compound, symmetry, system, theory, average volume per atom [Å³/atom], expt.
SrLi2Si2, I4/mmm, -, PET-OMat-S (machine-learned potential), 21.4, -
ordered Hf0.6Zr0.4N, C2/m, -1.6% uniaxial strain along [001], SevenNet-0 (machine-learned potential), 11.9, -
Cd5SnS5Se, P3m1, at 0.5 GPa, MACE-MPA-0 (machine-learned potential), 27.8, -
HfZrO4, P-4m2, -, SevenNet-l3i5 (machine-learned potential), 11.5, -
BeBrCl, Pbam, -, LDA, 22.4, -
In4NPAs2, R3m, -, PBEsol, 24.1, -
fluorite-type PtGa2, -, -, optB88-vdW, 18.1, volume = 17.21 Å³/atom (diffraction)
CsRbSn2Br6, P4/mmm, +1% biaxial strain in the (100) plane, PET-OMat-S+D3(BJ) (machine-learned potential), 39.9, -
Sc6InN7, R-3m, +1% biaxial strain in the (0001) plane, SevenNet-0 (machine-learned potential), 11.8, -
ZnGaAlSe4, I-4, at 2 GPa, LDA, 22.0, -
GaN, R-3m, -, GFN1-xTB (tight binding), 14.2, GaN (P63mc): volume = 11.52 Å³/atom (diffraction)
WSeTe, P6_3mc, +2% uniaxial strain along [11-20], optB88-vdW, 24.4, -